Simulation summary

[r2SCAN+D3(BJ)] C7H8O2Te in P-1, 4 GPa (remark: doubtful: two programs disagree under rVV10): directionally averaged hole effective mass (harmonic mean) = 1.335 m0
[DFT-PBEsol] AlHg2LiSe4 in I-4: lowest Γ-point phonon frequency excluding acoustic modes (imaginary reported as negative) = 28.51 cm⁻¹
[HSE12] Au3K2CsSb2 in R-3m: photon energy at which the absorption coefficient reaches 10 μm⁻¹ = 2.245 eV, spectral reflectance at 589 nm = 34.64 %, real part of the complex refractive index at 589 nm = 3.840, optical constant k at λ = 589 nm = 0.273, real part of the complex refractive index at 193 nm = 1.232, optical constant k at λ = 193 nm = 1.249
[TM] Li3N in Pm-3m: calculated minimum vertical band gap = 1.621 eV
[RPA@r2SCAN] Al2Mo in P6422: formation enthalpy = -0.18 eV atom⁻¹
[mBEEF] MnN in I4/mmm, (100) biaxial strain, ε = +2%: net magnetization = 0.00 μB/atom
[SevenNet-l3i5 (machine-learned potential)] Ni7W in Fm-3m (remark: without LO-TO splitting): highest-frequency Γ mode without LO–TO splitting = 294 cm⁻¹
[DFT (r2SCAN)] TaK3Se4 in I-42m (remark: without LO-TO splitting): highest-frequency Γ mode without LO–TO splitting = 275 cm⁻¹
[optB88-vdW] HIrS2 in Pmn21: calculated VBM–CBM gap = 0.67 eV
[DFT-PBEsol] Co2SrO3 in Cmmm, strained +2.25% in shear between [001] and [010]: calculated VBM–CBM gap = 0.00 eV
[rev-vdW-DF2] monoclinic As2Te3, +2% [001] uniaxial strain: mean atomic volume = 29.0 Å^3/atom [experimental value: unstrained As2Te3 (C2/m): volume = 28.25 Å³/atom (diffraction)]
[LMBJ] BaAlBO3F2 in P63/m, at 4 GPa: electron band mass = 1.19 m0
[DFT (LDA)] PdScLiGe in P4222: average DOS within approximately ±0.4 eV of the Fermi level = 0.536 states/eV per atom
[PET-OMat-S (machine-learned potential)] Co3WSi4 in R3: bulk modulus = 188 GPa
[rev-vdW-DF2] AlB5N5Sb in P-6m2: mean atomic volume = 13.7 Å^3/atom
[DFT-PBEsol] CoVSi in Pnma, (010) biaxial strain, ε = +2%: mean atomic volume = 11.9 Å^3/atom [experimental value: unstrained CoVSi (Pnma): volume = 12.23 Å³/atom (293 K, diffraction)]
[BEEF-vdW] Al5NiWTi in P2, -1.5% [010] uniaxial strain: average DOS within approximately ±0.2 eV of the Fermi level = 0.601 states/eV per atom, strain energy Es = 3.085 meV per atom, tension-positive uniaxial stress = -4.495 GPa
[HSE06+D3(BJ)] CBr3F in Pnma, 1.5 GPa: calculated VBM–CBM gap = 4.70 eV
[DFT (r2SCAN)] GaNiSe2 in P-4m2, 6 GPa: cell parameter a = 3.731 Å, length of lattice vector c = 5.594 Å, mass per unit volume = 6.108 g/cm^3, average nearest-neighbour interatomic distance = 2.301 Å, minimum first-shell distance around Ga = 2.398 Å, largest Ga–ligand distance in the first coordination shell = 2.398 Å
[TASK] VF4 in P21/c, ferromagnetic configuration: net magnetization = 0.20 μB/atom
[DFT (r2SCAN)] Co2KS2 in I4/mmm: mean atomic volume = 18.5 Å^3/atom
[DFT-PBEsol] anosovite-type Ta3N5, (100) biaxial strain, ε = +1% (remark: doubtful): directionally averaged hole effective mass (harmonic mean) = 0.518 m0
[DFT (LDA)] GdLi2Au3 in P4/mmm: average DOS within approximately ±0.2 eV of the Fermi level = 0.531 states/eV per atom, spin polarization ratio near the Fermi energy = -14.12 %, largest on-site spin moment = 6.934 Bohr magnetons
[rVV10] C2H6O6 in P21/c, 1.5 GPa: lowest Γ-point phonon frequency excluding acoustic modes (imaginary reported as negative) = 69.93 cm⁻¹
[evGW0@r2SCAN] La2GeBr2 in P-3m1, on the lattice of La2SiBr2: calculated VBM–CBM gap = 0.64 eV
[SevenNet-l3i5 (machine-learned potential)] Li2SrCrO4 in I-42m (remark: without LO-TO splitting): highest-frequency Γ mode without LO–TO splitting = 689 cm⁻¹
[sX-LDA] AlCoNbLi in P42/mmc: net magnetization = 0.18 μB/atom
[SevenNet-l3i5 (machine-learned potential)] Ba4SbBr5 in C2/m: lowest Γ-point phonon frequency excluding acoustic modes (imaginary reported as negative) = -29.54 cm⁻¹
[DFT-PBEsol] AlGa3As3Sb in R3m, (0001) biaxial strain, ε = +2.4%: mean atomic volume = 25.1 Å^3/atom
[DFT (r2SCAN)] AlZn2Nb in P4/mmm: Debye temperature derived from elastic moduli = 486.4 K
[SCAN+rVV10] SrCoNiP2 in F222, F222 order: net magnetization = 0.21 μB/atom
[hybrid DFT (HSE06)] Cu2ZnSiSe2Te2 in C2: calculated minimum vertical band gap = 1.393 eV, directionally averaged hole effective mass (harmonic mean) = 0.300 m0